## TiSn2NbSe8 (P3m1), -3% biaxial strain in the (0001) plane
M06-SX results
computed band gap: 0.00 eV

## InSbS2 (R3m, #160)
r²SCAN-L results
computed band gap: 0.61 eV

## ordered W0.5Mo0.5S0.5Se1.5 (Pm, #6), uniaxial strain ∥ [010]: +0.8%
r²SCAN+D3(BJ) results
longest distance from Mo to its first shell of neighbours: 2.536 Å
mean transverse strain: -0.139 %

## antiperovskite Ca3SnO (Pm-3m, #221), pressurized to 2 GPa
HSE06 hybrid DFT results
volume: 21.9 Å³ per atom
expt.: Ca3SnO (Pm-3m) at ambient pressure: volume = 22.59 Å³/atom (diffraction)

## Bi2Ge3O9 (P63/m, #176), biaxially strained by -1.2% in the (11-20) plane
r²SCAN+D3(BJ) results
lattice constant c: 9.735 Å
density: 6.383 g/cm³
mean distance to the nearest neighbour: 1.796 Å
shortest distance from O to its first shell of neighbours: 1.729 Å
longest distance from O to its first shell of neighbours: 1.785 Å
strain normal to the (11-20) plane: 0.640 %
expt.: unstrained Bi2Ge3O9 (P63/m): a = 7.006, c = 9.786 Å (diffraction)

## SnGeSeTe (R3m), -2% biaxial strain in the (10-10) plane
mBEEF results
volume: 26.5 Å³ per atom

## hcp Cu, biaxially strained by +1.5% in the (0001) plane
MACE-MPA-0 (machine-learned potential) results
remark: without LO-TO splitting
top optical phonon: 236 cm⁻¹

## GdTiO3 (P63/mmc, #194)
PBEsol+DMFT results
largest lasting moment of a d shell in the paramagnet: 0.557 μB
largest instantaneous moment of a d shell: 1.354 μB
mass enhancement of the quasiparticles: 1.990

## SrGeCl6 (R-3m, #166)
SOGGA results
remark: doubtful: it relaxed to a cell whose proportions differ from the given one's by over 8%
volume: 29.8 Å³ per atom

## ZnTe (P42/mnm, #136), [110]–[001] shear strain: +4.5%
Hartree-Fock results
onset of strong absorption (10 per μm): 8.462 eV
reflectance at 589 nm: 10.85 %
refractive index at 589 nm: 1.982
extinction coefficient at 589 nm: 0.000
refractive index at 193 nm: 2.275
extinction coefficient at 193 nm: 0.000
expt.: unstrained ZnTe (cubic, F-43m): refractive index = 2.99 (at 633 nm)

## LuFeNO (P4/mmm, #123), spin-parallel state
rev-vdW-DF2 results
density of states within about 0.4 eV of the Fermi level: 0.652 states/eV per atom
spin polarisation near the Fermi level: -73.53 %
largest spin moment on one atom: 3.361 μB

## Na3BiAs6Se12 (P-3)
DFT (PBEsol) results
computed smallest direct gap: 0.993 eV

## ordered RbO2I0.25Cl0.75 (Imm2, #44), uniaxial strain ∥ [010]: -1%
PET-OMAD-S (machine-learned potential) results
energy relative to the unstrained cell: 0.174 meV/atom
uniaxial stress, positive in tension: -0.261 GPa

## Ag7Cu (P4/mmm), +2% biaxial strain in the (110) plane, other dimensions held
r2SCAN meta-GGA results
mean distance to the nearest neighbour: 2.837 Å
shortest distance from Cu to its first shell of neighbours: 2.693 Å
longest distance from Cu to its first shell of neighbours: 2.942 Å

## NbWCoCu (Pmm2)
HSE06 hybrid DFT results
computed band gap: 0.00 eV

## Ru2Co2Ni5 (C2/m, #12)
DFT (PBEsol) results
energy of formation: 0.10 eV per atom